Computed values

formula; symmetry; system; theory; volume [Å³ per atom]; experimental value
monoclinic Sn₄Ge₂S₃Te₃; P2/m; -; DFT (r2SCAN); 27.3; -
orthorhombic NbMo₂Pt₂Al₄; C222; at 4 GPa; hybrid DFT (HSE06); 15.1; -
trigonal ordered W₀.₅Mo₀.₅O₃; P3m1; P3m1 order with 33% unlike pairs; DFT-PBEsol; 14.0; -
MgCoFe2B; P4/mmm; -; DFT-PBEsol; 11.3; -
trigonal Bi₂O₃; P31c; -2.4% biaxial strain in the (0001) plane; DFT (r2SCAN); 15.3; unstrained Bi2O3 (P-421c): volume 16.91 Å³/atom (diffraction)
monoclinic MgZn₃Hg₂Te₆; C2; -1.6% biaxial strain in the (001) plane; DFT (r2SCAN); 31.2; -
hexagonal Ta₆NiAs₂; P6̄2m; -; HISS; 16.2; -
Rb3K2AgSb2; R-3m; -; DFT-PBEsol; 38.1; -
triclinic C₂₆H₁₀N₄S₄; P1̄; -; SevenNet-0+D3(BJ) (machine-learned potential); 11.9; volume 12.22 Å³/atom (298 K, diffraction)
tetragonal Pu; I4/mmm; -; AM05; 18.3; Pu (P21/m): volume 20.04 Å³/atom (diffraction)
triclinic ordered Sr₅N₂Se₀.₅S₁.₅; P1; -2% biaxial strain in the (010) plane; DFT (r2SCAN); 24.8; -
tetragonal V₃Zn₂; I4/mmm; +0.5% uniaxial strain along [110]; DFT-PBEsol; 13.0; -
orthorhombic In₂GaS; Cmcm; -2% biaxial strain in the (010) plane; DFT-PBEsol; 21.5; -
rhombohedral Ir₃Te₄; R3̄m; +1.6% biaxial strain in the (11-20) plane; DFT (r2SCAN); 24.3; -
orthorhombic PdO₂F; C222₁; +3% biaxial strain in the (010) plane; r2SCAN+SOC; 12.1; -
hexagonal LaYO₃; P6̄m2; -0.8% biaxial strain in the (0001) plane; DFT-PBEsol; 20.0; -
Mg5Zn2Se3Te4; R3m; -; DFT-PBEsol; 28.7; -
rhombohedral ScGaB₂O₆; R3̄; -; DFT (r2SCAN); 9.3; -
orthorhombic ZrMo₃S₈; Imm2; -1% biaxial strain in the (010) plane; r2SCAN+D3(BJ); 18.5; -
eta-AuSn4; Ccce; started as Ccce; DFT (r2SCAN); 25.5; AuSn4 (Aea2): volume 24.84 Å³/atom (diffraction)
trigonal CaMgPd₂Si₂; P3̄m1; -; DFT-PBEsol; 17.8; -
Na3VTe4; R3m; at 3 GPa; sX-LDA; 26.0; -
monoclinic Fe₉CoPt₂; C2/m; +1.5% biaxial strain in the (001) plane; SevenNet-l3i5 (machine-learned potential); 12.9; -
tetragonal TiCo₄Pt₃; I4/mmm; at 9 GPa; PET-OMat-S (machine-learned potential); 12.6; -